First-principles data

Compound	Space group	Case	Theory	Remark	Result	experiment
A15 IrCr3	-	-	MACE-MPA-0 (machine-learned potential)	-	volume 12.5 Å³/atom	volume 12.71 Å³/atom (diffraction)
CsScTe2O8	P-3m1	-	GAM	doubtful	hole mass (harmonic mean over directions) 3.468 m_e	-
HgPd2Sc3	P4/mmm	-	DFT (PBEsol)	-	formation energy -0.77 eV/atom	-
Al4Au3AgO8	R-3m	-	DFT (PBEsol)	-	mean electron effective mass 0.64 m_e	-
Ni6PtPd3	Cm	36% unlike-species pairs, Cm ordering	HISS	-	net magnetic moment 0.76 μB/atom	-
AlPt7	Fm-3m	4 GPa	DFT (r2SCAN)	-	volume 14.8 Å³/atom	-
2H-barium nickelate	-	(11-20)-plane biaxial strain: -2%	hybrid DFT (HSE06)	-	strain normal to the (11-20) plane 1.278 %	-
C16H4Cl4N4	P-1	(001)-plane biaxial strain: +0.5%	r²SCAN+rVV10	doubtful	hole mass (harmonic mean over directions) 1.265 m_e	-
C3Si7	Cm	+2.4% biaxial strain in the (001) plane, other dimensions held	GFN1-xTB (tight binding)	-	energy relative to the unstrained cell 16.41 meV/atom; mean in-plane stress, positive in tension 7.059 GPa	-
ZnBeSeTe	Pmm2	-3% biaxial strain parallel to (010), zero out-of-plane strain	DD-r²SCANH+SOC	-	theoretical band gap 2.32 eV	-
TaCrV8	C2/m	-	hybrid DFT (HSE06)	-	formation energy 0.10 eV/atom	-
Zn2CaAs2	P4/nmm	-	vdW-DF3-opt2	-	formation energy -0.42 eV/atom	-
Mn3Fe5	I4/mmm	-	HSE12	doubtful: it relaxed to a cell whose proportions differ from the given one's by over 8%	density of states within about 0.2 eV of the Fermi level 0.318 states/eV per atom; spin polarisation near the Fermi level -24.64 %; largest spin moment on one atom 4.170 μB	-
MgAgZn2Se4	Ama2	-	hybrid DFT (HSE06)	doubtful: it includes the strain energy of another functional's geometry	formation energy -0.71 eV/atom	-
Al3B4N7	R3m	[11-20] axis strained uniaxially by +0.5%	PET-MAD-S 1.6 (machine-learned potential)	-	energy relative to the unstrained cell 0.248 meV/atom; uniaxial stress, positive in tension 2.050 GPa	-
Bi2Te3-type indium(III) telluride	-	[11-20] axis strained uniaxially by +2.25%	r²SCAN+D3(BJ)	-	volume 31.1 Å³/atom	unstrained In2Te3 (F-43m): volume 35.18 Å³/atom (diffraction)
Au3AgIn3Bi2	C2221	-	DFT-LDA	-	density of states within about 0.4 eV of the Fermi level 0.374 states/eV per atom	-
CdCN2	R-3m	-2.4% biaxial strain in the (0001) plane	DFT (r2SCAN)	-	volume 12.9 Å³/atom	unstrained CdCN2 (R-3m): volume 13.10 Å³/atom (diffraction)
A15 V3Ir	Pm-3n	+1.5% shear strain between [110] and [001]	DFT (r2SCAN)	-	mean distance to the nearest neighbour 2.449 Å; shortest distance from Ir to its first shell of neighbours 2.651 Å; longest distance from Ir to its first shell of neighbours 2.673 Å	-
Al5CoPdSr	Imm2	-	DFT (r2SCAN)	-	elastic Debye temperature 406.5 K	-
H5AsCl2	Imm2	-	HSE06+D3(BJ)	doubtful	hole mass (harmonic mean over directions) 3.349 m_e	-
Sn3AuPd12	P4/mmm	-	DFT (r2SCAN)	-	volume 16.0 Å³/atom	-
In2NiO4 spinel	-	FM	DFT (r2SCAN)	-	volume 12.7 Å³/atom	-
CSe2	P-3m1	-	r²SCAN+rVV10	-	density of states within about 0.4 eV of the Fermi level 0.538 states/eV per atom; energy relative to the Pbcn structure 756.4 meV/atom	-